First-principles data

| Crystal | Space group | experiment | Theory | Remark | Result |
|---|---|---|---|---|---|
| InB6P7 | Imm2, No. 44 | - | MACE-MPA-0 (machine-learned potential) | - | volume per atom 13.1 A^3/atom |
| In3BN3P | P3m1, No. 156 | - | r²SCANh | - | calculated E_gap 0.19 eV |
| PbSnMg2PAs3 | P1, No. 1 | - | PET-OMAD-S (machine-learned potential) | - | formation energy from the elements -0.17 eV atom⁻¹ |
| Zn2SO | P-4m2, No. 115 | ZnO0.5S0.5 (alloy): band gap 2.6 eV (film) | DFT-HSE06 | - | calculated E_gap 1.80 eV |
| HfVW2 | Cmmm | - | r²SCAN+rVV10 | - | N(E) within ~0.2 eV of EF 0.889 states/eV per atom; average Fermi velocity 4.406 10⁵ m/s |
| VPd2Pt | P4/mmm | - | DFT (LDA) | - | formation energy from the elements -0.32 eV atom⁻¹ |
| GdCoSi | P4/nmm | - | SevenNet-0 (machine-learned potential) | without LO-TO splitting | highest Γ-point phonon frequency 346 cm-1 |
| BaGeP2S8 | C2/m | - | DFT-r2SCAN | - | formation energy from the elements -0.60 eV atom⁻¹ |
| BiSbOS2 | P4/nmm, No. 129 | - | DFT (LDA) | - | lowest zone-centre optic mode frequency (negative when imaginary) -114.6 cm-1 |
| LaLuY2O6 | Pm | - | DFT-r2SCAN | - | volume per atom 14.0 A^3/atom |
| In3AsS3 | Cm, No. 8 | - | DFT-r2SCAN | - | electron effective mass m* 0.14 mₑ |
| ilmenite TiNiO3 | R-3 | ordered moment 2.25 μB (for Ni) | WC | not the ground state | largest local spin magnetic moment μ_spin 1.514 μB |
| Nb2Ti2CN3 | Pm | - | DFT-PBEsol | - | volume per atom 10.3 A^3/atom |
| SbGaPAs | R3m, No. 160 | - | PET-MAD-S 1.6 (machine-learned potential) | - | volume per atom 28.2 A^3/atom |
| WVCN | Pmn21, No. 31 | - | PET-OMAD-S (machine-learned potential) | - | volume per atom 9.4 A^3/atom |
| ZrTeS4 | P2/m | - | HSE06+D3(BJ) | doubtful | electron effective mass m* 0.44 mₑ |